DFT results

With WC, we obtain for the (110) surface of CaBi [P4/mmm] (5.2 Å film) an average DOS within approximately ±0.2 eV of the Fermi level of 1.149 states/eV per atom.
Calculations on the (110) Zn2PdTa surface [P4/mmm, no. 123] (8.1-Å-thick slab) with optB86b-vdW yield a workfunction of 4.67 eV.
With DFT-HSE06, we obtain for Bi on the Si site (Bi_Si) in Pd2Si [Fm-3m, no. 225] (substitution level 1/8) (remark: doubtful: it includes the strain energy of another functional's geometry) a substitutional energy of 2.21 eV.
Calculations on a neutral Mg-on-Rh antisite in SrMg2Rh [R3m] (32-atom cell) with DFT-r2SCAN yield an avg. 1NN radial relaxation around the defect (+ outward, − inward) of 0.114 angstrom and a maximum displacement of a host atom from its unrelaxed position of 0.153 angstrom.
With DFT-PBEsol, we obtain for mullite-type Fe4Bi2O9 (remark: not the ground state) an average DOS within approximately ±0.4 eV of the Fermi level of 0.585 states/eV per atom, a DOS spin polarization near EF of -61.48 % and a largest local spin magnetic moment μ_spin of 3.445 Bohr magnetons. In the lab, it shows an ordered moment of 3.73 μB (single crystal, for Fe, 15 K, single-crystal neutron diffraction).
Calculations on a neutral Pt interstitial (Pt_i) in Ga3PtY4 [P1, no. 1] (supercell size: 32 atoms, reference: pure elements) with DFT-HSE06 (remark: doubtful: it includes the strain energy of another functional's geometry) yield a formation enthalpy of -0.04 eV.
Calculations on Cd on the Sb site (Cd_Sb) (site 3 of 3) in Ni3La4Sb8 [Fmm2, no. 42] (substitution level 1/16) with DFT-HSE06 yield a substitutional energy of 1.76 eV.
With DFT-r2SCAN, we obtain for Ag on the Ge site (Ag_Ge) in chalcopyrite ZnGeAs2 [I-42d, no. 122] (substitution level 1/8) a substitutional energy of 2.02 eV.
Calculations on the (001) surface of BaPt4Si4 [I4/m] (6.9 Å film) with DFT-r2SCAN yield an average DOS within approximately ±0.2 eV of the Fermi level of 0.427 states/eV per atom.
With rev-vdW-DF2, we obtain for BaPtSn3 [I4mm] an average DOS within approximately ±0.4 eV of the Fermi level of 0.344 states/eV per atom.
Calculations on Sn on the Ti site (Sn_Ti) in a sheet of Ti2ZrHfS8 (substitution level 1/6) with HISS yield a theoretical max. energy gap near EF of 1.728 eV and a theoretical E_gap (HOMO-LUMO) of 1.728 eV.
Calculations on a neutral Cd interstitial (Cd_i) in Cd5MgTe6 [P-4m2, no. 115] (supercell size: 24 atoms, reference: pure elements) with SevenNet-l3i5 (machine-learned potential) yield a formation enthalpy of 1.34 eV.
With MS1, we obtain for Ru on the Fe site (Ru_Fe) in FeZr3 [Cmcm, no. 63] (substitution level 1/6) (remark: doubtful: it includes the strain energy of another functional's geometry) a substitutional energy of -0.79 eV.
Calculations on a neutral vacancy on the In sublattice (V_In) in In3RhIr2Mg3 [P-62m, no. 189] (supercell size: 27 atoms, reference: pure elements) with BLYP (remark: doubtful: it includes the strain energy of another functional's geometry) yield a formation enthalpy of 0.62 eV.
Calculations on a neutral As vacancy in Sc4SiAsS2 [P2/m] (32-atom cell) with DFT (LDA) yield an average DOS within approximately ±0.4 eV of the Fermi level of 0.367 states/eV per atom.
With DFT-HSE06, we obtain for a neutral vacancy on the Co sublattice (V_Co) (16-fold site) in Co5Hf [F-43m, no. 216] (supercell of 24 atoms, under cobalt-rich conditions) (remark: doubtful: it includes the strain energy of another functional's geometry) a formation enthalpy of 1.48 eV.